With PET-OMAD-S (machine-learned potential), we obtain for ScBiO₂Te (space group I4mm) (ε_biax = -2% in the (110) plane) a volume of 17 Å³/atom. Calculations on Al7GaN4P4 (space group Pm) (+3% shear strain between [010] and [001]) with PBEsol yield an energy relative to the unstrained cell of 2.305 meV/atom and a shear stress of 1.644 GPa. Calculations on Cd5Sn (space group R32) with PBEsol yield a formation energy of 0.1 eV/atom. Calculations on TaW (space group Cmmm) (ε_[010] = -4.5%, uniaxial) with MACE-MPA-0 (machine-learned potential) yield a lowest optical phonon at the zone centre (negative if imaginary) of 121.4 cm⁻¹. With CHGNet 0.3.0+D3(BJ) (machine-learned potential), we obtain for CdHgS₂ (space group P4̄m2) (+2.25% [110]/[001] shear strain) a lowest optical phonon at the zone centre (negative if imaginary) of 37.69 cm⁻¹. Calculations on lutetium tantalate (LuTaO₄) (space group I4̄m2) with vdW-DF2 (remark: doubtful) yield an electron effective mass of 0.51 m_e. With PET-OMat-S (machine-learned potential), we obtain for NiSnNb2O8 (space group C2/m) a volume of 14 Å³/atom. Calculations on LaAl₃C₃ (space group P6₃/mmc) with r2SCAN+rVV10 yield a density of states within about 0.4 eV of the Fermi level of 0.118 states/eV per atom. With PBEsol, we obtain for MgZnO₂ (space group R3m) (under 8 GPa pressure) a theoretical band gap of 1.7 eV. In the lab, MgZnO2 (alloy, P63mc) shows a band gap of 4.5 eV (film). With RPBE, we obtain for zinc-blende AlP (space group F-43m) (remark: without LO-TO splitting) a highest zone-center phonon of 421 cm-1. Experiment gives AlP (F-43m) a zone-centre TO phonon of 54.3 meV. Calculations on aluminium phosphate (AlPO₄) (space group I4̄) with LDA yield a mean electronic relative permittivity of 2.166, a long-wavelength refractive index (mean over directions) of 1.472 and a birefringence (extraordinary less ordinary index) of 0.004. When AlPO4 (P3221) is measured, the electronic permittivity is 2.32 (in the basal plane, optical value quoted from Weber's handbook). When AlPO4 (berlinite, hexagonal, P3121) is measured, the refractive index is 1.529 (at 589 nm). With PBEsol, we obtain for ZrNbN₂ (space group P4/mmm) (ε_biax = -4.5% in the (001) plane) a density of states within about 0.2 eV of the Fermi level of 0.355 states/eV per atom, a mean Fermi velocity of 9.510 10⁵ m/s, an energy relative to the unstrained cell of 123.6 meV/atom and a mean in-plane stress, positive in tension of -44.30 GPa. With r2SCAN, we obtain for InGa₆Sb₇ (space group R3m) (ε_[112̄0] = -1%, uniaxial) (remark: doubtful: the gap is so narrow that the bands may be crossed or inverted) a theoretical smallest direct gap of 0.049 eV. Calculations on Mg4SeTe3 (space group P-4m2) with PBEsol yield an electron effective mass of 0.19 m_e. With PBEsol, we obtain for TaWMo₂P₄ (space group Amm2) a density of states within about 0.2 eV of the Fermi level of 0.388 states/eV per atom. Calculations on rock-salt cobalt monohydride with MACE-MPA-0 (machine-learned potential) yield a formation energy of 0.0 eV/atom. With PET-OMAD-S (machine-learned potential), we obtain for mercury thiogallate (HgGa₂S₄) (space group Ama2) (ε_biax = +2.4% in the (001) plane) an energy relative to the unstrained cell of 3.161 meV/atom and a mean in-plane stress, positive in tension of 0.952 GPa. With r2SCAN+rVV10, we obtain for fluorite-type SnO2 (space group Fm-3m) a theoretical smallest direct gap of 2.329 eV. Experimentally, SnO2 (rutile, P42/mnm) has a band gap of 3.62 eV (298 K). Calculations on PbCr₂GeO₆ (space group P4mm) with r2SCAN yield a magnetic moment of 0.4 μB/atom. Calculations on tantalum dioxychloride (TaO₂Cl) (space group P4/mmm) with HSE06@PBE yield a theoretical band gap of 3.0 eV. With PBEsol, we obtain for MnFeSeTe (space group Pmm2) a density of states within about 0.2 eV of the Fermi level of 0.533 states/eV per atom, a mean Fermi velocity of 3.531 10⁵ m/s, a spin polarisation near the Fermi level of 21.28 % and a largest spin moment on one atom of 2.080 μB. With PW91, we obtain for beta1-trinickel silicide a volume of 11 Å³/atom. Calculations on MgHg2ZnTe4 (space group Pm) (at 3 GPa) with rSCAN yield a theoretical band gap of 0.7 eV. With PBE, we obtain for NaCrSe₂ (space group C2/m) (remark: not the ground state) a mean distance from the Se site to its 3 nearest neighbours of 2.569 Å.